La5Ge4 (Pnma): theory against experiment

Volume
- calculated, r2SCAN+rVV10: 28.54 Å³/atom
- calculated, r2SCAN: 28.97 Å³/atom
- measured: 28.46 Å³/atom (diffraction)